First-principles data

compound	symmetry	case	theory	remark	result	experimental value
B6As5Sb	No. 8	-	GFN1-xTB (tight binding)	-	hole mass (harmonic mean over directions) 0.206 m_e	-
KAgCl3	No. 167	(0001) in-plane biaxial strain of +0.8%	DFT-LDA	-	calculated band gap 0.00 eV	-
BaNiPb3	No. 107	-	HSE06 hybrid DFT	-	density of states within about 0.2 eV of the Fermi level 0.333 states/eV per atom; shear modulus (Hill average) 24.95 GPa; Young's modulus (Hill average) 64.28 GPa; elastic constant C11 85.78 GPa; elastic constant C12 33.77 GPa; elastic constant C13 33.53 GPa	-
AgAlSe2	No. 38	-	PET-OMat-S (machine-learned potential)	-	volume 25.9 Å³ per atom	AgAlSe2 (I-42d): volume 23.83 Å³/atom (diffraction)
MgSc2S4	No. 166	+5.4% shear deformation between [11-20] and [1-100]	HSE06+D3(BJ)	-	calculated band gap 2.61 eV	unstrained MgSc2S4 (Fd-3m): band gap 3.0 eV (powder, 300 K, optical)
sinoite (Si2N2O)	-	+2.4% shear deformation between [100] and [010]	SevenNet-0 (machine-learned potential)	-	energy relative to the unstrained cell 1.587 meV/atom; shear stress 1.740 GPa	-
TiNb3CN3	P3m1	-1.2% uniaxial strain along [11-20]	MS2	-	density of states within about 0.2 eV of the Fermi level 0.414 states/eV per atom	-
MgHgZn2S3Se	No. 8	-	HSE06 hybrid DFT	-	calculated band gap 2.12 eV	-
CsIn3	No. 119	uniaxially strained by -1.5% along [001], zero transverse strain	r2SCAN meta-GGA	-	energy relative to the unstrained cell 1.589 meV/atom; uniaxial stress, positive in tension -0.915 GPa	-
Ni2Ge3Si	No. 39	at 1.5 gigapascals	v2-sregTM	-	density of states within about 0.4 eV of the Fermi level 0.354 states/eV per atom	-
BaCa2Cu2Al2	No. 166	-	GGA-PBEsol	-	energy of formation -0.11 eV per atom	-
orthorhombic GeSe	-	-	HSE06 hybrid DFT	-	calculated smallest direct gap 1.404 eV	smallest direct gap 1.21 eV (orthorhombic layered, 300 K, photoreflectance)
NiO	No. 166	uniaxial [1-100] strain of +0.75%	GGA-PBEsol	doubtful	hole mass (harmonic mean over directions) 0.900 m_e	unstrained NiO (rocksalt, Fm-3m): hole mass 6 m_e
GaAlBP3	No. 8	in the GaAlBAs3 lattice	HSE06 hybrid DFT	-	transverse speed of sound in a polycrystal 4.649 km/s; elastic Debye temperature 563.1 K	-
ScInSi2O7	No. 74	(001) in-plane biaxial strain of -1%	HSE06 hybrid DFT	-	calculated band gap 4.67 eV	-
Fe5Co2Ni	No. 139	(001) in-plane biaxial strain of -2%	GGA-PBEsol	-	calculated band gap 0.00 eV	-